Within PET-OMAD-S (machine-learned potential), D022 TaAl3 ((110)-plane biaxial strain: -1.2%) (remark: without LO-TO splitting) is found to have a highest phonon wavenumber at q = 0 (without LO–TO splitting) of 369 cm-1.

Within hybrid DFT (HSE06), hexagonal LaCl3 is found to have a computed min. direct gap of 5.735 eV. Measurements on LaCl3 (P63/m) find a band gap of 7.0 eV.

Within DFT (LDA), cubic TaC (+1.6% biaxial strain in (001), no Poisson relaxation) (remark: without LO-TO splitting) is found to have a highest phonon wavenumber at q = 0 (without LO–TO splitting) of 572 cm-1.

Within DFT (PBEsol), Ni3CuIn2 (P-6m2) is found to have an E_form of 0.0 eV atom⁻¹.

Within DFT (PBE), rock-salt CsF is found to have an elastic constant C44 of 7.96 GPa, a Poisson's ratio (Hill) of 0.303, a longitudinal acoustic velocity (polycrystalline average) of 2.760 km/s, a polycrystalline transverse sound velocity of 1.467 km/s and a Debye temperature from elastic wave velocities of 159.8 K. When it is measured, the C44 is 7.03 GPa (NaCl structure, single crystal, 298 K, adiabatic, ultrasonic), the Poisson's ratio is 0.323 (NaCl structure, polycrystal, 298 K, Voigt-Reuss-Hill average of single-crystal constants, from single-crystal elastic constants) and the Debye temperature is 245 K (from measurements near half the Debye temperature).

Within DFT (LDA), LiRuGa2 (Fm-3m) is found to have an E_form of -0.4 eV atom⁻¹.

Within DFT (PBEsol), A-La2O3 (under 2 GPa pressure) is found to have a Voigt–Reuss–Hill shear modulus of 47.33 GPa, a VRH-averaged elastic modulus E of 126.8 GPa, an elastic constant C11 of 228.3 GPa, an elastic constant C12 of 139.9 GPa and an elastic constant C13 of 94.67 GPa.

Within optB88-vdW, RuCuAl4 (I422) is found to have a DOS near EF (about ±0.2 eV) of 0.517 states/eV per atom.

KF (Fm-3m) (at 15 GPa) was studied in DFT (PBEsol) (remark: doubtful), where its average linear thermal expansion coefficient at 300 K equals 8.251 ×10⁻⁶ K⁻¹ and its macroscopic Grüneisen parameter at 300 K equals 0.981. Experiment gives KF (Fm-3m) at ambient pressure a linear thermal expansion coefficient of 31.4 10⁻⁶/K (300 K) and a Grüneisen parameter of 1.45 (298.15 K, thermodynamic).

Ag (Fm-3m) (under 1.5 GPa pressure) was studied in DFT (PBE) (remark: doubtful), where its DOS near EF (about ±0.2 eV) equals 0.261 states/eV per atom.

fcc Ti was studied in DFT (PBE), where its volume per atom equals 17 Å^3/atom. When Ti (P63/mmc) is measured, the volume is 17.64 Å³/atom (diffraction).

Within DFT (PBEsol), NiAgRu2 (P4/mmm) is found to have a bulk modulus K of 241 GPa.